Computed values

compound	symmetry	system	method	remark	result	measured
CsSrCO3F	P-6m2	-	PBEsol	-	calculated direct band gap 4.385 eV	-
Pb3PtS7Te	R3m	-	GW (G0W0 from r2SCAN)	-	calculated direct band gap 1.219 eV	-
MgTa2S6	C2/m	-	B1WC	-	calculated direct band gap 2.438 eV	-
GaAlN2	P4/mmm	under biaxial strain of -1% in the (100) plane	HSE06	-	calculated direct band gap 3.697 eV	-
CuIn3Sb2Te2	P-4m2	-	HISS	-	calculated direct band gap 0.906 eV; directionally averaged hole effective mass (harmonic mean) 0.154 m0	-
Ba2Bi2O2S3	C2/m	-	r2SCAN+D3(BJ)	-	calculated direct band gap 2.009 eV	-
Sn2Ge3S2Se3	R3m	-0.75% uniaxial strain along [0001]	r2SCAN	doubtful: the gap is so narrow that the bands may be crossed or inverted	calculated direct band gap 0.409 eV	-
w-BN	P63mc	-4.5% uniaxial strain along [11-20], other dimensions held	HSE06	-	calculated direct band gap 9.551 eV	BN (hexagonal (h-BN), P63/mmc): smallest direct gap 6.45 eV (film, doped, 300 K, photocurrent excitation spectroscopy)
sphalerite (ZnS)	-	under biaxial strain of -0.8% in the (110) plane	GW (G0W0 from r2SCAN)	-	calculated direct band gap 3.609 eV	ZnS (sphalerite, F-43m): band gap 3.8 eV (p-type)
rutile GeO2	-	strained +4.5% in shear between [001] and [110]	HSE06	doubtful: two programs disagree under PBEsol	calculated direct band gap 3.803 eV	unstrained GeO2 (rutile, P42/mnm): band gap 4.6 eV
Al5N3O3	Pmm2	-	HSE06	-	calculated direct band gap 5.189 eV; Voigt–Reuss–Hill shear modulus 70.81 GPa; Young's modulus (Voigt–Reuss–Hill average) 180.7 GPa; Hill-averaged Poisson ratio 0.276; polycrystalline longitudinal sound velocity 8.724 km s⁻¹; transverse sound velocity vt of the polycrystalline aggregate 4.852 km s⁻¹	-
AgAlSe2	P-4m2	under biaxial strain of +1.2% in the (001) plane	PBEsol+D3(BJ)	-	calculated direct band gap 0.696 eV	unstrained AgAlSe2 (I-42d): band gap 2.55 eV
MgCdZnO3	P-3m1	-	PBEsol	-	calculated direct band gap 1.080 eV	-
AlB3N4	Cm	uniaxial ε_[100] = +1.6%, ε⊥ = 0	GFN1-xTB (tight binding)	doubtful: it relaxed to a cell whose proportions differ from the given one's by over 8%	calculated direct band gap 0.244 eV	-
Sn3S4Se2	C2/m	-	r2SCAN+D3(BJ)	-	calculated direct band gap 1.397 eV	-
TiSnSe4	P-3m1	-	HSE06+D3(BJ)	-	calculated direct band gap 0.847 eV; Voigt–Reuss–Hill shear modulus 28.35 GPa; Young's modulus (Voigt–Reuss–Hill average) 70.13 GPa; elastic modulus C11 132.2 GPa; elastic modulus C12 31.06 GPa; elastic modulus C13 16.49 GPa	-
Cs3RbAs4H4	P1	-	PBEsol	-	calculated direct band gap 0.570 eV	-
2H-SiC	P6_3mc	uniaxially strained by -1.5% along [0001]	DD-RSH-CAM	-	calculated direct band gap 5.194 eV	unstrained SiC (3C, F-43m): smallest direct gap 6.0 eV (298 K)
RbSrCaO6I	R3	-	PBEsol0	-	calculated direct band gap 5.837 eV	-
CdZn3W4O16	P2	+2% biaxial strain in the (100) plane, other dimensions held	HISS	-	calculated direct band gap 5.282 eV	-
Sr3SeTe2	P-3m1	-	revM11	-	calculated direct band gap 7.780 eV	-
CsAgF6	R-3m	under 1.5 GPa pressure	TASK	-	calculated direct band gap 2.038 eV	-
BeZn2CdTe4	Pm	-	HSE06	-	calculated direct band gap 2.293 eV	-
2H-WSe2	P6_3/mmc	under biaxial strain of +0.75% in the (0001) plane	LDA	-	calculated direct band gap 1.391 eV	unstrained WSe2 (2H, P63/mmc): smallest direct gap 1.78 eV (single crystal, 117 K, A exciton series limit, n = 2 to 5, thickness above 200 nm, exciton absorption series)